At the HSE06 level, TiO2 (space group Fd-3m) shows a volume of 12.1 Å³/atom. Experimentally, TiO2 (P42/mnm) has a volume of 10.41 Å³/atom (diffraction). According to r²SCAN, SnPt8 (space group I4/mmm) has a volume of 15.7 Å³/atom. According to PBEsol, Al3GaZn2O8 (space group R-3m) has a volume of 9.7 Å³/atom. At the PBEsol level, Ni3CuPt2 (space group C2/m) shows a volume of 12.3 Å³/atom. According to PBEsol, CuRu4Nb3 (space group I4/mmm) ((001) plane strained biaxially by -3.6%) has a volume of 14.3 Å³/atom. According to HSE06, Ag2AsPN4 (space group I-4) has a volume of 11.8 Å³/atom. According to PBEsol, Ba3SrO4 (space group Cmmm) has a volume of 19.7 Å³/atom. At the PBEsol level, MgZrTeO6 (space group P312) (+3% biaxial strain in the (11-20) plane) shows a volume of 12.5 Å³/atom.